First-principles data

According to PBEsol, cubic TiO2 [Fd-3m, #227] (remark: doubtful) has a lowest ω_opt(Γ) (< 0 if imaginary) of 17.03 cm^-1. At the PET-OMAD-S (machine-learned potential) level, trigonal ZnSiN2 [P3m1, #156] shows an average volume per atom of 10.5 A^3/atom. According to LAK, tetragonal ordered Mg0.2Zn0.8O [I-4m2, #119] has a reciprocal of the direction-averaged inverse hole effective mass of 0.844 mₑ. According to PBEsol, orthorhombic TaTiSi2 [Cmmm, #65] (-3% biaxial strain parallel to (001)) has a d_max from Ti to its first coordination shell of 2.880 Å and an out-of-plane strain normal to (001) of 3.138 %. At the PBE level, Cd4Te3Se [P-43m] (-1% biaxial strain in the (111) plane) shows an average volume per atom of 34.2 A^3/atom. According to rev-vdW-DF2, MgGe2SnSe5 [P3m1] has a formation energy per atom of -0.44 eV/atom. At the mBJ level, rhombohedral NaSbS2 [R-3m, #166] shows a theoretical direct gap E_g,dir of 1.837 eV. In the lab, NaSbS2 (alloy, Fm-3m) shows a smallest direct gap of 2.0 eV (film, optical absorption). According to SevenNet-l3i5+D3(BJ) (machine-learned potential), wurtzite BeO (+3.6% biaxial strain parallel to (0001)) has a strain energy E_s of 25.77 meV per atom and an average in-plane stress (tensile positive) of 15.70 GPa. At the PBE level, B2 ScRu [Pm-3m] (at 4 GPa) shows a density of states within about 0.2 eV of the Fermi energy of 0.893 states/eV per atom and an average band velocity magnitude at E_F of 5.323 10⁵ m/s. According to WC, rhombohedral Cu3TeS3Cl [R3m, #160] (+3% biaxial strain parallel to (0001)) has an electron effective mass m* of 0.32 mₑ. According to PBE+D3(BJ), zinc-blende BP (-0.5% strain applied along the [111] axis) has an average volume per atom of 11.4 A^3/atom. In experiments on unstrained BP (F-43m), the volume is 11.68 Å³/atom (diffraction). According to PBE+D3(BJ), hexagonal ordered W0.5Mo0.5S2 [P-6m2, #187] (-3% biaxial strain parallel to (0001)) has an average volume per atom of 16.5 A^3/atom. At the PBEsol level, monoclinic InGa5N3Sb3 [Cm, #8] shows an average volume per atom of 19.6 A^3/atom. At the PBEsol level, tetragonal MgY2O4 [I4/mmm, #139] (remark: doubtful) shows a reciprocal of the direction-averaged inverse hole effective mass of 1.040 mₑ. According to PET-OMat-S (machine-learned potential), rock-salt MgO (-0.8% biaxial strain parallel to (111)) has a strain energy E_s of 1.502 meV per atom and an average in-plane stress (tensile positive) of -3.131 GPa. According to SevenNet-l3i5 (machine-learned potential), tetragonal Mn3Co3Sn2 [P4mm, #99] ([100] axis strained by +2.25%, remaining dimensions unchanged) (remark: not the ground state) has a strain energy E_s of 1.976 meV per atom and a stress along the uniaxial loading direction (positive for tension) of 2.156 GPa.